crystal; symmetry; case; theory; remark; result; measured
AuPdCuSn; I-4m2, tetragonal; -; MACE-MPA-0 (machine-learned potential); -; "shear modulus (VRH average) 19.24 GPa; E_VRH 54.55 GPa; stiffness matrix element C11 125.3 GPa; stiffness matrix element C12 94.37 GPa; stiffness matrix element C13 106.0 GPa; stiffness matrix element C33 142.5 GPa"; -
ordered Sr2Sb0.5As0.5; P4/mmm, tetragonal; -; AM05; -; mean atomic volume 35 Å3/atom; -
Co3Ag2Sn; C2/m, monoclinic; -; GGA-PBEsol; without LO-TO splitting; maximum zone-center phonon frequency (no LO-TO splitting) 246 1/cm; -
CoNi3; I4/mmm; -; HSE06; "doubtful: the cell isn't fully relaxed; without LO-TO splitting"; maximum zone-center phonon frequency (no LO-TO splitting) 403 1/cm; -
InB2AlN4; I-4; -; MACE-MPA-0+D3(BJ) (machine-learned potential); -; "shear modulus (VRH average) 115.1 GPa; E_VRH 293.2 GPa; stiffness matrix element C11 390.9 GPa; stiffness matrix element C12 163.2 GPa; stiffness matrix element C13 173.1 GPa; stiffness matrix element C33 223.6 GPa"; -
K2Ag2Cd2Se3S; P1, triclinic; -; GGA-PBEsol; -; "hole effective mass (harmonic mean over directions) 0.822 m_0; highest Γ-point phonon frequency of the simulation cell 325.8 1/cm"; -
Li2InScSe3S; P1, triclinic; -; r²SCAN; without LO-TO splitting; maximum zone-center phonon frequency (no LO-TO splitting) 345 1/cm; -
BaSrICl3; R3m, rhombohedral; -; GGA-PBEsol; -; "shear modulus (VRH average) 10.10 GPa; E_VRH 26.55 GPa; highest Γ-point phonon frequency of the simulation cell 189.7 1/cm; Poisson's ratio νH in the Hill approximation 0.315; isotropic aggregate VP 3.158 km/s; shear sound speed (polycrystalline) 1.641 km/s"; -
AlGaV2O8; C2/m, monoclinic; -; r2SCAN0; -; calculated band gap 5.8 eV; -
In2Ga2AlAs5; I-4m2, tetragonal; -1.6% isotropic strain within the (001) plane; r2SCANh+SOC; -; calculated band gap 1.2 eV; -
InGa3Al2Sb6; Cm, monoclinic; -; PBEsol+D3; doubtful: the gap is so narrow that the bands may be crossed or inverted; calculated band gap 0.1 eV; -
Y3SbS2; Immm, orthorhombic; -; HSEsol; -; calculated band gap 0.0 eV; -
MgTe; P-3m1, trigonal; -; LDA; -; mean atomic volume 31 Å3/atom; MgTe (P63mc): volume 33.00 Å³/atom (diffraction)
BeTe; P42/mnm, tetragonal; -; r²SCAN; -; "D_calc 4.774 g cm⁻³; average nearest-neighbor distance ⟨dNN⟩ 2.428 Å; lattice parameter a 6.883 Å; lattice constant c 4.013 Å; avg. distance from Te to its 4 NNs 2.453 Å"; BeTe (zincblende, F-43m): density 5.09 g/cm³ (calculated density)
MoCr7; I4/mmm, tetragonal; -1% isotropic strain within the (001) plane; r²SCAN; -; "mean density of states in a window of roughly ±0.2 eV centred on EF 0.618 states/eV per atom; strain energy per atom 4.348 meV/atom; average in-plane stress (tensile positive) -5.918 GPa"; -
Zr3Se5Te; P3m1, trigonal; -; rVV10; -; "mean density of states in a window of roughly ±0.2 eV centred on EF 0.197 states/eV per atom; shear modulus (VRH average) 21.03 GPa; E_VRH 52.28 GPa; stiffness matrix element C11 94.63 GPa; stiffness matrix element C12 21.48 GPa; stiffness matrix element C13 12.71 GPa"; -
TaNb3TiN5; P3m1; -; r²SCAN; -; electron-phonon resistivity at 300 K 56 μΩ cm; -
LaPdAuAg; R3m, rhombohedral; -; GGA-PBEsol; -; "stiffness matrix element C13 62.59 GPa; stiffness matrix element C33 105.2 GPa; stiffness matrix element C44 25.33 GPa; polarization-averaged intraband plasma energy 4.259 eV; ωp (basal plane) 4.785 eV; c-axis unscreened plasma energy 2.938 eV"; -
SbGaO3; Pcca, orthorhombic; -; MACE-MPA-0+D3(BJ) (machine-learned potential); -; highest Γ-point phonon frequency of the simulation cell 706.6 1/cm; -
Cu2ScAlCl8; C2; -; r²SCAN; -; mean atomic volume 26 Å3/atom; -
Ca2CoPt3; R-3m, rhombohedral; -; GGA-PBEsol; "not the ground state; without LO-TO splitting"; maximum zone-center phonon frequency (no LO-TO splitting) 245 1/cm; -
Sc2Rh2TeS; P-4m2; -; RPA@r2SCAN; -; enthalpy of mixing ΔH_mix from the F-43m end members ScRhTe and ScRhS 46.27 meV/atom; -
Hf4InGaO2; P-6m2, hexagonal; -; LDA; -; mean density of states in a window of roughly ±0.2 eV centred on EF 0.643 states/eV per atom; -
SnSi5; I-4m2, tetragonal; -; SCAN0; -; calculated band gap 1.7 eV; -